DFT results

compound	space group	case	theory	remark	result	expt.
TiGa$_{3}$	-	thin (100)-oriented layer, thickness ≈ 8 Å, Si substituted for the outermost Ga	PBEsol	-	density of states within about 0.2 eV of the Fermi level 0.452 states/eV per atom	-
LuTaO$_{4}$	I4$_{1}$/amd	-	r²SCAN	-	volume 14.2 Å³/atom	LuTaO4 (P2/c): volume = 11.92 Å³/atom (diffraction)
PdAg$_{3}$	I4/mmm	-	LDA	doubtful: it includes the strain energy of another functional's geometry	formation energy 0.02 eV/atom	-
MgCdTe2	P-4m2	Bi substituting for Mg, 1 in 8	PBEsol	-	largest spin moment on one atom 0.191 μB	-
Ti$_{2}$CuAl	P4/mmm	Ti$_{\mathrm{Al}}^{0}$, 32-atom supercell, elemental reference states	MACE-MPA-0 (machine-learned potential)	-	formation energy 1.27 eV	-
Cd3SSeTe (010)	Cm, #8	6.6 Å thick	PBE	-	surface energy 0.27 J/m2	-
HfSnPtSe$_{6}$	P3m1	-	PBE+D3(BJ)	-	lattice constant a 3.766 Å; lattice constant c 17.10 Å	-
TiTaC	R3m	-	PBEsol	-	density of states within about 0.2 eV of the Fermi level 0.672 states/eV per atom; mean Fermi velocity 3.599 10⁵ m/s; shear modulus (Hill average) 45.74 GPa; Young's modulus (Hill average) 127.5 GPa; elastic constant C11 366.4 GPa; elastic constant C12 137.2 GPa	-
(0 1 0) NiAuSn$_{8}$ surface	C222	11.4 Å thin film	PBEsol	doubtful	density of states within about 0.2 eV of the Fermi level 0.456 states/eV per atom	-
KLiTe	P4/nmm	As$_{\mathrm{Te}}$, -1% biaxial strain in the (001) plane, 1/8 doping	r²SCAN	doubtful: it includes the strain energy of another functional's geometry	substitution energy 2.70 eV	-
ordered Mo$_{0.75}$W$_{0.25}$Te$_{2}$	-	two-dimensional structure	PET-OMat-S (machine-learned potential)	-	energy of mixing from MoTe2 and WTe2 as such sheets -1.088 meV/atom	-
BiSb3Te6	-	sheet	PBE	-	electron affinity 4.39 eV	-